Simulation summary

| Crystal | Space group | Method | Result | expt. |
|---|---|---|---|---|
| Fe3O4 | Imma | hybrid DFT (HSE06) | magnitude of the largest Fe magnetic moment within atomic spheres 4.00 Bohr magnetons | Fe3O4 (Fd-3m): ordered moment = 3.7 μB (powder, for Fe, 298 K, B (octahedral) site, room temperature uncertain) |
| Hf4NbRh3 | Pmmm, No. 47 | DFT (r2SCAN) | 5d-projected local density of states at the Fermi level per eV per hafnium atom 0.47; 4d-projected local density of states at the Fermi level per eV per niobium atom 1.15; 4d-projected local density of states at the Fermi level per eV per rhodium atom 0.31 | - |
| MgHgSe2 | P3m1, No. 156 | DFT (r2SCAN) | r2SCAN band gap before spin-orbit correction 0.76 eV | - |
| Cs3Rb3ZnF8 | R-3m, No. 166 | DFT (r2SCAN) | c-axis hole mass mh,c 28 mₑ | - |
| TaV2Sn | P4/mmm, No. 123 | DFT (r2SCAN) | lightness (L*) 79; color coordinate a* -2; yellowness (b*) 5; CIELAB chroma C* 5 | - |
| edgarbaileyite (Hg6Si2O7) | - | DFT (r2SCAN) | volume 17.1 Å^3/atom | volume = 16.74 Å³/atom (diffraction) |
| Sr2PdSn6 | P-3m1, No. 164 | DFT (r2SCAN) | volume 27.0 Å^3/atom | - |
| Ru2Ir | Pnma, No. 62 | DFT (r2SCAN) | 4d-projected local density of states at the Fermi level per eV per ruthenium atom 0.76; 5d-projected local density of states at the Fermi level per eV per iridium atom 0.60 | - |